{"formula": "Sc2ZrN3", "sg": "Immm", "case": "-1.5% uniaxial strain along [010], other dimensions held", "xc": "HSE12s", "remark": "without LO-TO splitting", "highest zone-center phonon [cm⁻¹]": 575}
{"formula": "TaWSi2", "sg": "Amm2, orthorhombic", "xc": "DFT-HSE06", "remark": "without LO-TO splitting", "highest zone-center phonon [cm⁻¹]": 480}
{"formula": "W2TiSiC4", "sg": "P3m1", "case": "+2% biaxial strain in the (0001) plane", "xc": "DFT-HSE06", "remark": "without LO-TO splitting", "highest zone-center phonon [cm⁻¹]": 707}
{"formula": "B3GaN4", "sg": "P3m1, trigonal", "xc": "DFT-r2SCAN", "remark": "without LO-TO splitting", "highest zone-center phonon [cm⁻¹]": 1237}
{"formula": "KAgO2", "sg": "C2/c, monoclinic", "case": "(001) biaxial strain, ε = +1.5%", "xc": "r2SCAN+D4", "remark": "without LO-TO splitting", "highest zone-center phonon [cm⁻¹]": 597}
{"formula": "MgPd2Cu", "sg": "P4/mmm", "xc": "DFT-PBEsol", "remark": "without LO-TO splitting", "highest zone-center phonon [cm⁻¹]": 302}
{"formula": "rock-salt gallium phosphide", "sg": "Fm-3m, cubic", "xc": "DFT-r2SCAN", "remark": "without LO-TO splitting", "highest zone-center phonon [cm⁻¹]": 128, "measured": "GaP (F-43m): highest zone-centre phonon = 364.8 cm⁻¹ (far-infrared ellipsometry)"}
{"formula": "Na2SrSnI6", "sg": "R3, rhombohedral", "xc": "DFT-PBEsol", "remark": "without LO-TO splitting", "highest zone-center phonon [cm⁻¹]": 145}